DFT results

orthorhombic RuNi3Cu4 (space group Cmm2), under +2.25% shear between [010] and [100]
functional: HSE06
DOS near E_F (about ±0.2 eV): 0.292 states/eV per atom
spin polarization near the Fermi level: -18.80 %
largest atomic spin magnetic moment: 1.463 μ_B

CsHgTlCl6 (space group P312), +3% uniaxial strain along [11-20], other dimensions held
functional: PBEsol
conduction-band effective mass: 0.85 m_e

rhombohedral Ga5Al2P3Sb4 (space group R3m), ε_biax = +3% in the (0001) plane
functional: r2SCAN
elastic strain energy: 18.71 meV/atom
mean biaxial stress (tension positive): 3.848 GPa

orthorhombic PbO2 (space group Pnma), +1% [010] uniaxial strain
functional: r2SCAN
elastic strain energy: 0.434 meV/atom
σ_uniaxial (tensile > 0): 1.195 GPa

hexagonal NbZrN2 (space group P-6m2), at the lattice parameters of HfZrN2
functional: PBEsol+SOC
DOS near E_F (about ±0.2 eV): 0.502 states/eV per atom

orthorhombic Ru3Ni (space group Imm2)
functional: r2SCAN
incompressibility: 306 GPa

orthorhombic LaFeO3 (space group Imma)
functional: PBEsol
DOS near E_F (about ±0.2 eV): 0.523 states/eV per atom
spin polarization near the Fermi level: -61.02 %
largest atomic spin magnetic moment: 2.456 μ_B
experimental value: LaFeO3 (orthorhombic perovskite, Pnma): ordered moment 4.6 μB (for Fe)

RuPt6Ni (space group P4/mmm)
functional: LDA
DOS near E_F (about ±0.2 eV): 1.519 states/eV per atom
spin polarization near the Fermi level: -6.35 %
largest atomic spin magnetic moment: 0.292 μ_B

cubic Pt7Ge (space group Fm-3m)
functional: GFN1-xTB (tight binding)
remark: without LO-TO splitting
maximum zone-center phonon frequency (no LO-TO splitting): 165 cm⁻¹

Hg6S2SeTe3 (space group P3m1)
functional: SevenNet-l3i5 (machine-learned potential)
V/N: 32.7 A^3/atom

triclinic Co2Ni3Pt5Cu6 (space group P1), P1 chemical order, 41% hetero-pairs
functional: BEEF-vdW
theoretical band gap E_g: 0.00 eV

Sn4Se3Te (space group Cmmm)
functional: PET-OMat-S (machine-learned potential)
V/N: 29.0 A^3/atom

monoclinic Mn2IrO4 (space group P2/m)
functional: vdW-DF-cx
net magnetization: 1.28 μ_B/atom

trigonal Na2ThSb2 (space group P-3m1), under +0.75% shear between [1-100] and [11-20]
functional: SOGGA11
remark: doubtful
hole effective mass (harmonic mean over directions): 0.384 m_e

Mn2Co3NiAu2N (space group Fmm2), -0.75% biaxial strain in the (001) plane
functional: PBEsol
net magnetization: 1.10 μ_B/atom

tetragonal Hf3FeRh2 (space group P4/mmm)
functional: WC
remark: doubtful
net magnetization: 0.13 μ_B/atom

tetragonal Ba5Hf4S13 (space group I4/mmm)
functional: r2SCAN
E_form: -2.18 eV per atom

trigonal NbWMoSe6 (space group P3m1)
functional: HSE06
DOS near E_F (about ±0.2 eV): 0.247 states/eV per atom

trigonal Ti4W5 (space group P-3m1), ε_biax = +2% in the (10-10) plane
functional: HSE03
V/N: 16.3 A^3/atom

trigonal NbPtSTe3 (space group P3m1)
functional: r2SCAN+SOC
DOS near E_F (about ±0.2 eV): 0.685 states/eV per atom

HgN2 (space group C2/m)
functional: r2SCAN
E_form: 0.06 eV per atom

tetragonal Ba4Rh2AgAuN2 (space group P4/mmm), P4/mmm chemical order, 100% hetero-pairs
functional: HSE06
remark: doubtful: it includes the strain energy of another functional's geometry
ΔE vs. I4/mmm order: -0.115 meV/atom

Cu2CdGeSe4 (space group I-4), on the lattice of Cu2ZnGeSe4
functional: HSE06
theoretical minimum direct band gap: 1.198 eV
experimental value: unstrained Cu2CdGeSe4 (I-42m): band gap 1.14 eV (powder, external quantum efficiency edge)

cubic Li6PO5I (space group F-43m), +3% biaxial strain parallel to (001), zero out-of-plane strain
functional: r2SCAN
remark: doubtful
hole effective mass (harmonic mean over directions): 3.802 m_e